Calculated properties

| Compound | Symmetry | Method | Volume [Å³/atom] | experiment |
|---|---|---|---|---|
| ordered LiTa₀.₅Nb₀.₅O₃ | C2 | PBE | 12.5 | - |
| FeB | Pnma | PET-OMat-S (machine-learned potential) | 8.0 | volume = 8.23 Å³/atom (300 K, diffraction) |